Compound & Space group & Case & Functional & Result \\
\hline
La$_{2}$Ta$_{2}$O$_{7}$Br$_{2}$ & C2/m, #12 & - & r2SCAN & shear modulus 34 GPa; Young's modulus 88 GPa \\
ordered Ba$_{0.5}$Sr$_{1.5}$MnTiO$_{6}$ & P6$_{3}$/mmc, #194 & - & r2SCAN & formation energy from the elements -3.0 eV per atom \\
CuPt$_{3}$O$_{4}$ & Pmmm, #47 & - & r2SCAN & volume per atom 12 Å^3/atom \\
TaNb$_{2}$O$_{7}$F & Pmmn, #59 & - & r2SCAN & incompressibility 147 GPa \\
Ba$_{3}$O$_{2}$(O$_{2}$) & Cmcm, #63 & - & r2SCAN & formation energy from the elements -2.5 eV per atom \\
ordered LiTa$_{0.5}$Nb$_{0.5}$O$_{2}$ & Amm2, #38 & - & r2SCAN+rVV10 & incompressibility 175 GPa \\
Pd$_{6}$Pb$_{2}$B(111) slab & Fm-3m, #225 & slab: large & the study of adsorption in BEEF-vdW (on RPBE's structures) & Bayesian error estimate σ for the adsorption energy of hydrogen (BEEF-vdW) 0.12 eV; Bayesian error estimate σ for the adsorption energy of sulfur (BEEF-vdW) 0.14 eV; BEEF-vdW ensemble uncertainty in the adsorption energy difference between H and S 0.10 eV \\
BaAgZrSbO$_{6}$ & P4/nmm, #129 & - & HSE06 & theoretical smallest direct gap 4.30 eV \\
Ra3SiO & Pnma & (121) surface & r2SCAN+rVV10 & surface formation energy 0.5 J m⁻² \\
Li$_{2}$V$_{4}$O$_{11}$ & P-1, #2 & - & r2SCAN+U+rVV10 & total magnetic moment per atom 0.0 Bohr magnetons per atom \\
HfZr2V2MnGe3 & Pmmn & - & r2SCAN & total magnetic moment per atom 0.0 Bohr magnetons per atom \\
Ca$_{4}$Nb$_{2}$O$_{9}$ & P2$_{1}$/c, #14 & - & a hybrid's calculation of manganese's light (HSE06 ΔSCF on r2SCAN+U's structure, scaled to measurement) & emission energy E$_{em}$ of Mn²⁺ 1.7 eV \\
Cs$_{2}$Na$_{3}$WAs$_{3}$Se(010) slab & P2$_{1}$/c, #14 & - & r2SCAN & IP 2.1 eV \\
InOCl & Pmmn, #59 & - & HSE06 & theoretical smallest direct gap 4.08 eV; theoretical E$_{g}$^SOC 3.81 eV \\
Zn$_{3}$BeS$_{4}$ & I-42m, #121 & - & r2SCAN+rVV10 & density 3.85 g/cc; cohesive energy 3.68 eV per atom \\
ordered AcGa$_{0.5}$Al$_{0.5}$O$_{3}$ & Fm-3m, #225 & - & r2SCAN & total magnetic moment per atom 0.0 Bohr magnetons per atom \\